Calculated properties

According to HSE06+D3, a 2D sheet of GeSSe (space group Pmm2) (1 ML) has a cleavage energy E<sub>cl</sub> of 0.18 J/m^2.
At the r2SCAN level, a (110)-oriented YAg<sub>2</sub>Al<sub>2</sub> surface (space group P4/nmm) (d<sub>slab</sub> = 8.5 Å) shows a surface energy of 1.31 J/m^2.
At the r2SCAN level, the (100) surface of Sc2Mn2CSi2 (space group I4/mmm) (5.7 Å film) (remark: doubtful) shows an E<sub>vac</sub> − E<sub>F</sub> of 3.90 eV.
According to PBEsol, a (010)-oriented HfVO<sub>4</sub> surface (space group P2/c) (d<sub>slab</sub> = 5.1 Å) has a net spin moment of 0.17 μ_B/atom.
According to BEEF-vdW, the Cu<sub>Si</sub> defect in nickel disilicide (NiSi<sub>2</sub>) (space group Fm-3m) (1/32 substitution) (remark: doubtful) has a density of electronic states g(E) within roughly 0.4 eV on either side of the Fermi level of 0.292 states/eV per atom.
According to PBEsol, a (11-20)-oriented In<sub>3</sub>Te surface (space group R-3m) (d<sub>slab</sub> = 8.2 Å) has an E<sub>vac</sub> − E<sub>F</sub> of 4.04 eV.
At the r2SCAN level, Zr3NbCu2 (space group P4/mmm) shows a unit-cell parameter a of 3.284 Å, a c lattice constant of 10.23 Å, a ρ<sub>calc</sub> of 7.429 g/cm^3, an average distance from each atom to its closest neighbor of 2.861 Å and a closest atom–atom distance of 2.841 Å.
At the PBEsol level, a (110)-oriented Y<sub>3</sub>Cu surface (space group P4/mmm) (d<sub>slab</sub> = 7.3 Å) shows a density of electronic states g(E) within roughly 0.2 eV on either side of the Fermi level of 1.513 states/eV per atom.
Measurements on Ga2O3 (C2/m) find a = 12.21, b = 3.04, c = 5.8 Å (monoclinic beta, on the paper's own axes). According to HSE06, monoclinic gallium(III) oxide has a unit-cell parameter a of 12.28 Å, a b-axis length of 3.042 Å and a c lattice constant of 5.808 Å.
At the r2SCAN level, a 2D sheet of ScIBr (space group P2<sub>1</sub>/m) (thickness of 4 layers) shows an E<sub>vac</sub> − E<sub>F</sub> of 3.26 eV.
At the r2SCAN level, a neutral Cd-on-Te antisite (next to 4 Cd) in BeCd2SeTe2 (space group Imm2) (30-atom cell) shows an average outward relaxation of the first-neighbor shell around the defect of -0.151 Å and a displacement d<sub>max</sub> of the most displaced host atom of 0.646 Å.
At the PBEsol level, Tl<sub>2</sub>MnBr<sub>6</sub> (space group Fm-3m) shows an electron effective mass of 0.41 m_e.
At the HSE06 level, Pt<sub>2</sub>CuZn (space group I4/mmm) (remark: doubtful: it includes the strain energy of another functional's geometry) shows a formation energy from the elements of -0.49 eV/atom.
According to r2SCAN, a (100)-oriented LaBS<sub>3</sub> surface (space group P2<sub>1</sub>/m) (d<sub>slab</sub> = 5.0 Å) has an IP of 5.85 eV.
At the HSE06 level, the Cu<sub>Fe</sub> defect in Ta<sub>2</sub>CrFe (space group Fm-3m) (1/8 substitution) shows a substitutional energy of 0.55 eV.
According to r2SCAN+rVV10, a (0001)-oriented Sr<sub>3</sub>CoC<sub>3</sub>N<sub>3</sub> surface (space group P6<sub>3</sub>/m) (d<sub>slab</sub> = 10.7 Å) has a surface energy of 0.82 J/m^2.
According to PET-OMat-S (machine-learned potential), Sc<sub>2</sub>ZrNiCu<sub>2</sub>Al<sub>2</sub>Ga (space group Amm2) (remark: doubtful: it relaxed to a cell whose proportions differ from the given one's by over 8%) has a cell volume per atom of 16.4 Å³/atom.
At the r2SCAN+D3(BJ)-ATM level, a sheet of Hf3S4SeTe (space group Cm) (1 layer) shows a cleavage energy E<sub>cl</sub> of 0.24 J/m^2.
According to PBEsol, the B<sub>C</sub> defect in Ti<sub>2</sub>TlC MAX phase (1/8 substitution) has a density of electronic states g(E) within roughly 0.4 eV on either side of the Fermi level of 0.403 states/eV per atom.
At the PBEsol level, the neutral Li<sub>i</sub> defect in ordered Rb<sub>0.5</sub>Li<sub>0.5</sub>Br (space group Immm) (40-atom simulation cell, with respect to the elemental phases) (remark: doubtful) shows an E<sub>f</sub> of 1.01 eV.
According to LDA, ordered Cd<sub>0.25</sub>Mg<sub>0.5</sub>Zn<sub>0.25</sub>Te (space group Pmm2) (remark: doubtful: it includes the strain energy of another functional's geometry) has a formation energy referenced to the Pmm2 phases of CdZn<sub>3</sub>Te<sub>4</sub> and CdMg<sub>3</sub>Te<sub>4</sub> of 9.140 meV atom⁻¹.
At the PBEsol level, the Mg<sub>Pb</sub> defect in α-lead dioxide (dopant: Mg, 12.5%) shows a net spin magnetic moment per cell of 2.029 μ_B and a maximum spin magnetic moment on a single atom of 0.381 μ_B.
At the HSE06 level, the Al<sub>Pd</sub> defect in PdSnSe<sub>3</sub> (space group C2/m) (1/6 substitution) shows a calculated largest spacing between adjacent energy levels near the Fermi level of 1.075 eV and a calculated HOMO-LUMO energy gap ΔE<sub>HL</sub> of 0.000 eV.
At the HSE06 level, the As<sub>P</sub> defect (8-fold site) in Sc<sub>3</sub>P<sub>2</sub> (space group Pnma) (dopant: As, 6.25%) shows a density of electronic states g(E) within roughly 0.4 eV on either side of the Fermi level of 0.465 states/eV per atom.
According to r2SCAN, the neutral v<sub>Si</sub> defect (next to 1 Ge, 5 Mo and 3 Ti) in Ti<sub>5</sub>Mo<sub>5</sub>Ge<sub>3</sub>Si<sub>3</sub> (space group Cm) (32-atom simulation cell, with respect to the elemental phases) has an E<sub>f</sub> of 2.54 eV.
At the PBEsol level, a (100)-oriented Co<sub>3</sub>Cu<sub>4</sub> surface (space group I4mm) (d<sub>slab</sub> = 3.7 Å) shows a density of electronic states g(E) within roughly 0.2 eV on either side of the Fermi level of 0.873 states/eV per atom and a maximum spin magnetic moment on a single atom of 1.888 μ_B.
According to SOGGA11, Ti<sub>2</sub>CuPt<sub>2</sub> (space group Fmm2) has a calculated E<sub>gap</sub> of 0.00 eV.
According to r2SCAN, Hf<sub>4</sub>NiSi (space group P4/mcc) has a calculated E<sub>gap</sub> of 0.00 eV.
At the rMS-RPBEl level, a (001)-cut slab of Zn<sub>3</sub>In (with a thickness of about 8 Å) shows an E<sub>vac</sub> − E<sub>F</sub> of 4.22 eV.
According to PBEsol, Sr<sub>4</sub>Pt<sub>2</sub>Pd (space group R-3m) has a θ<sub>D</sub> from elastic constants of 185.0 K.
At the r2SCAN+SOC level, the Sn<sub>Al</sub> defect (next to 3 N) in ordered Ga<sub>1.5</sub>Al<sub>1.5</sub>N<sub>2</sub>As (space group P3m1) (1/9 substitution) shows a density of electronic states g(E) within roughly 0.4 eV on either side of the Fermi level of 0.082 states/eV per atom.
At the PBEsol level, a (11-20)-cut slab of LiCeCu<sub>2</sub>P<sub>2</sub> (approximately 8 Å thick, with Y on the outermost Ce sites) shows a density of electronic states g(E) within roughly 0.2 eV on either side of the Fermi level of 0.786 states/eV per atom, a DOS spin polarization near E<sub>F</sub> of 72.09 % and a maximum spin magnetic moment on a single atom of 0.633 μ_B.